{"formula": "SrAgCuSi", "sg": "R3m", "case": "(11-20) surface, 6.3 Å film", "xc": "PET-MAD-S 1.6 (machine-learned potential)", "surface energy [J m-2]": 0.92}
{"formula": "low quartz (SiO2)", "xc": "r²SCAN", "volume [Å^3/atom]": 12.6, "experiment": "volume 12.58 Å³/atom (298 K, diffraction)"}
{"formula": "Zn6CdO7", "sg": "C2/m, #12", "xc": "LDA", "computed widest DOS gap near the Fermi level EF [eV]": 0.366, "computed energy separation between the highest filled and lowest empty states [eV]": 0.366}
{"formula": "ordered Zr0.25Hf0.75O2", "sg": "P2/m, #10", "case": "nitrogen incorporated on the oxygen sublattice (site 3 of 4), 1 in 16", "xc": "GGA-PBE", "ΔE_sub [eV]": 5.38}
{"formula": "Li5TaO5", "sg": "C2/m", "case": "neutral Ta-on-Li antisite (site 2 of 3), 33-atom cell", "xc": "GGA-PBEsol", "average outward displacement of the defect's nearest neighbors [Å]": 0.006, "max. displacement of host atoms [Å]": 0.263}
{"formula": "In2TeSe", "sg": "P63mc", "case": "sheet, 1 layer", "xc": "rev-vdW-DF2", "remark": "doubtful", "electron affinity χ [eV]": 4.46}
{"formula": "Zn2PI", "sg": "R3m", "case": "sheet, 1 layer", "xc": "r2SCAN+D3(BJ)", "remark": "doubtful", "electron affinity χ [eV]": 2.43}
{"formula": "HfTa2C3", "sg": "P-3m1", "case": "(10-10) surface, 8.3 Å film", "xc": "GGA-PBE", "surface energy [J m-2]": 3.66}
{"formula": "NbZrC2", "sg": "R-3m, #166", "case": "(11-20) surface plane, 8.1 Å film", "xc": "GGA-PBE", "surface energy [J m-2]": 3.07}
{"formula": "ordered AlTe0.5Se0.25S0.25", "case": "2D form", "xc": "GGA-PBE", "computed band-gap energy [eV]": 1.68}
{"formula": "AlGaS3", "sg": "P-1, #2", "case": "neutral antisite aluminum on the sulfur sublattice (next to 1 Al and 3 Ga), 30-atom cell", "xc": "GGA-PBEsol", "remark": "doubtful", "cell spin magnetic moment [Bohr magnetons]": 0.306, "maximum local spin moment [Bohr magnetons]": 0.039}
{"formula": "PbZrPBr", "sg": "Pmn2_1, #31", "xc": "optB88-vdW", "volume [Å^3/atom]": 26.6}
{"formula": "B1 ZnO", "case": "(001) surface plane, 8.5 Å film", "xc": "GGA-PBE", "computed band-gap energy [eV]": 0.65, "experiment": "bulk ZnO (wurtzite, P63mc): band gap 3.2 eV"}
{"formula": "ordered In0.75Ga0.25S", "sg": "Cm, #8", "case": "2D form, 2 layers", "xc": "SCAN", "computed smallest direct gap [eV]": 1.718}
{"formula": "ordered W0.5Mo0.5N", "sg": "P-6m2, #187", "case": "(11-20) surface plane, 5.7 Å film", "xc": "GGA-PBE", "remark": "doubtful: it includes the strain energy of another functional's geometry", "surface energy [J m-2]": 1.86}
{"formula": "zinc-blende AlAs", "sg": "F-43m", "xc": "PET-OMat-S (machine-learned potential)", "volume [Å^3/atom]": 23.6, "experiment": "volume 22.67 Å³/atom (diffraction)"}